Q: What does PBEsol+D3(BJ) give for Ag2CeAs2 [P-3m1, trigonal] (-1.5% isotropic strain within the (10-10) plane)?
A: The computed Eg (direct) is 0.476 eV.

Task: estimate the PBE0 result for HfSnS4 [P-3m1, trigonal].
Answer: computed Eg (direct) 3.267 eV

Q: What does GGA-PBEsol give for LiBr [F-43m]?
A: The computed Eg (direct) is 4.818 eV.
Measurements on LiBr (rock salt, Fm-3m) find a band gap of 7.6 eV (mostly low-temperature values).

Task: estimate the TPSS result for cubic BaZrO3 [Pm-3m, cubic].
Answer: computed Eg (direct) 3.531 eV
Measurements on it find a smallest direct gap of 4.89 eV (cubic perovskite, UV-visible transmittance).